Simulation summary

We ran DFT (PBE) on LuNbTe2 (P-3m1) and found that its mean atomic volume is 24.2 Å³/atom.
When marcasite-type ruthenium diarsenide (-0.75% strain applied along the [010] axis) is calculated with PBE+SOC, the mean atomic volume is 17.1 Å³/atom. In the lab, unstrained RuAs2 (Pnnm) shows a volume of 16.61 Å³/atom (diffraction).
When In3Al2As4Bi (R3m) is calculated with MACE-MPA-0 (machine-learned potential), the mean atomic volume is 28.6 Å³/atom.
When InAlNSb (P3m1) is calculated with DFT (PBEsol), the mean atomic volume is 21.4 Å³/atom.